scandium mononitride (P63mc, #186), at the lattice parameters of InN
functional: RPBE
lowest Γ-point phonon frequency excluding acoustic modes (imaginary reported as negative): 166.9 cm^-1

Co6WTa (P4/mmm, #123), biaxially strained by +1.6% in the (001) plane, cell otherwise fixed
functional: DFT (LDA)
average DOS within approximately ±0.2 eV of the Fermi level: 1.022 states/eV per atom

nickel titanium (P4/nmm, #129), (001) biaxial strain, ε = +2%
functional: DFT-r2SCAN
remark: doubtful: it includes the strain energy of another functional's geometry
strain-induced change in total energy: 1.521 meV atom⁻¹

lithium iron(III) pyrophosphate (P21, #4), AFM, alternating (001) planes
functional: DFT-PBE
ρ: 2.911 g/cc
avg. NN distance rNN: 1.613 Å

SnSi7C8 (R3m, #160), (0001) biaxial strain, ε = -0.5%
functional: GFN1-xTB (tight binding)
electron effective mass: 0.75 m_e

CuCoTi2 (P4/mmm, #123)
functional: DFT-PBEsol
net spin moment: 0.10 Bohr magnetons per atom

Zr2Au (I4/mmm, #139)
functional: DFT-r2SCAN
volume per atom: 21.1 Å³/atom
experiment: volume = 20.52 Å³/atom (diffraction)

molybdenum diselenide, 2D form, isotropic in-plane strain of -1%
functional: DFT-PBE
lowest Γ-point phonon frequency excluding acoustic modes (imaginary reported as negative): 163.4 cm^-1

Ta2YLaO8 (P2, #3)
functional: MACE-MPA-0 (machine-learned potential)
volume per atom: 13.4 Å³/atom

In7AlAs8 (Pmm2)
functional: DFT-PBE
remark: doubtful: it includes the strain energy of another functional's geometry
formation enthalpy: -0.26 eV/atom

platinum (Fm-3m, #225), (001) biaxial strain, ε = -1.5%
functional: DFT-PBE
average DOS within approximately ±0.2 eV of the Fermi level: 1.857 states/eV per atom
average Fermi velocity: 4.028 10⁵ m/s
strain-induced change in total energy: 4.173 meV atom⁻¹
mean biaxial stress (tension positive): -3.390 GPa

ScLi6Na (R-3m, #166)
functional: DFT-PBE
average DOS within approximately ±0.2 eV of the Fermi level: 0.818 states/eV per atom

Ti3Sr2BaO9 (P-3m1, #164)
functional: DFT-r2SCAN
cell length a: 5.577 Å
unit-cell parameter c: 6.824 Å
ρ: 5.421 g/cc
avg. NN distance rNN: 2.129 Å
minimum distance from O to its nearest neighbors: 1.968 Å
maximum distance from O to its first-shell neighbors: 1.976 Å

Pb4HgRh (I422, #97)
functional: DFT-r2SCAN
cell length a: 7.294 Å
unit-cell parameter c: 5.740 Å
ρ: 12.31 g/cc
avg. NN distance rNN: 3.023 Å
minimum distance from Rh to its nearest neighbors: 2.870 Å
maximum distance from Rh to its first-shell neighbors: 3.100 Å

CrTiN (Cmmm, #65)
functional: PET-OMat-S (machine-learned potential)
remark: without LO-TO splitting
highest-frequency Γ mode without LO–TO splitting: 656 cm^-1

bismuth trisulfide (R-3m, #166)
functional: PBE+D3(BJ)
ρ: 6.707 g/cc
avg. NN distance rNN: 2.778 Å
cell length a: 4.013 Å
unit-cell parameter c: 27.39 Å
mean distance between the S site and its first-shell neighbors: 2.848 Å
experiment: Bi2S3 (orthorhombic, Pnma): density = 6.78 g/cm³ (298 K)

TiGaSb (Fdd2), +0.75% shear strain between [001] and [010]
functional: DFT-PBEsol
avg. NN distance rNN: 2.730 Å
minimum distance from Ti to its nearest neighbors: 2.718 Å
maximum distance from Ti to its first-shell neighbors: 3.476 Å

HfZrNi2Al2 (Amm2), +2% biaxial strain in the (001) plane
functional: DFT-PBE
average DOS within approximately ±0.4 eV of the Fermi level: 0.523 states/eV per atom

MgCdHgSe3 (P3m1)
functional: r²SCAN+rVV10
elastic constant C33: 80.40 GPa
elastic constant C44: 12.47 GPa
polycrystalline Poisson's ratio ν (Hill average): 0.373
isotropic aggregate VP: 3.544 km s⁻¹
isotropic aggregate VS: 1.595 km s⁻¹
θD from the mean sound velocity: 176.6 K

GeO2 (Pccn), +4.5% biaxial strain in the (001) plane
functional: DFT-PBEsol
remark: doubtful
directional harmonic mean hole mass ⟨1/mh*⟩⁻¹: 2.474 m_e

Si3C2Ge (Cm, #8), (001) biaxial strain, ε = -2.4%
functional: PET-MAD-S 1.6 (machine-learned potential)
volume per atom: 12.7 Å³/atom

anatase hafnium dioxide
functional: SevenNet-l3i5 (machine-learned potential)
total energy relative to the CaF₂-type structure: -87.06 meV atom⁻¹

ZnMgO2 (R3m, #160), (0001) biaxial strain, ε = +1.2%
functional: DFT-PBEsol
cell length a: 3.273 Å
unit-cell parameter c: 15.57 Å
ρ: 4.197 g/cc
avg. NN distance rNN: 1.978 Å
minimum distance from Mg to its nearest neighbors: 1.979 Å
maximum distance from Mg to its first-shell neighbors: 1.982 Å

Mg6CdZnO8 (P4/mmm), -1% uniaxial strain along [001]
functional: DFT-PBEsol
cell length a: 4.337 Å
unit-cell parameter c: 8.495 Å
ρ: 4.692 g/cc
avg. NN distance rNN: 2.089 Å
minimum distance from O to its nearest neighbors: 1.997 Å
maximum distance from O to its first-shell neighbors: 2.251 Å

VHf2S3Te3 (Cm, #8)
functional: vdW-DF
remark: doubtful
volume per atom: 27.1 Å³/atom

NiFe2Cr (P4mm, #99)
functional: DFT-PBEsol
net spin moment: 1.15 Bohr magnetons per atom

Mo2W2SeTe7 (P3m1, #156)
functional: rVV10
remark: doubtful: it includes the strain energy of another functional's geometry
formation enthalpy: -0.07 eV/atom

tsumoite (bismuth monotelluride)
functional: PBE+D3(BJ)
formation enthalpy: -0.20 eV/atom
experiment: formation enthalpy = -34 kJ/mol (298 K, EMF of concentration cells)

Si4CSn3 (Pm, #6), uniaxial strain ∥ [010]: +1%
functional: DFT-r2SCAN
average DOS within approximately ±0.2 eV of the Fermi level: 0.168 states/eV per atom
strain-induced change in total energy: 0.766 meV atom⁻¹
axial stress under uniaxial loading (tensile positive): 1.099 GPa

NbZr4N5 (R-3m, #166)
functional: DFT-PBEsol
volume per atom: 11.5 Å³/atom

Sn2SbVO6 (Amm2, #38)
functional: DFT-r2SCAN
remark: doubtful
directional harmonic mean hole mass ⟨1/mh*⟩⁻¹: 0.458 m_e

ScInN2 (P-3m1)
functional: DFT (LDA)
remark: doubtful: it includes the strain energy of another functional's geometry
formation enthalpy: -1.20 eV/atom